First-principles data

Calculations on Ag2SiSe3 (space group Cc) (at 6 GPa) with DD-PBE0 yield a computed direct gap E$_{g}$,dir of 1.980 eV.
With r²SCAN, we obtain for L12 Al$_{3}$Ti a volume of 15.5 A^3/atom.
Calculations on the cadmium aluminum hydride CdAlH$_{5}$ (space group Immm, #71) with GGA-PBEsol yield a DOS near E$_{F}$ (about ±0.2 eV) of 0.027 states/eV per atom.
With SevenNet-0 (machine-learned potential), we obtain for Na6Si2O7 (space group P2/c) a volume of 13.7 A^3/atom.
With MS2, we obtain for the Co-Ga-Sn compound Co$_{4}$Ga$_{3}$Sn (space group P4/mmm, #123) a computed band-gap energy of 0.00 eV.
Calculations on MgCuAgI4 (space group Aem2) with r²SCAN yield a hole eff. mass (directional harmonic avg.) of 1.011 mₑ and a total energy with respect to the I-4-ordered phase of 2.113 meV per atom.
With r²SCAN, we obtain for the neptunium antimonide NpSb (space group P4/mmm, #123) (remark: doubtful: it relaxed to a cell whose proportions differ from the given one's by over 8%) a volume of 27.8 A^3/atom. When NpSb (Fm-3m) is measured, the volume is 30.58 Å³/atom (diffraction).
With GGA-PBEsol, we obtain for the molybdenum tin oxide MoSn$_{2}$O$_{6}$ (space group P4$_{2}$/mnm, #136) (remark: doubtful) a volume of 12.0 A^3/atom.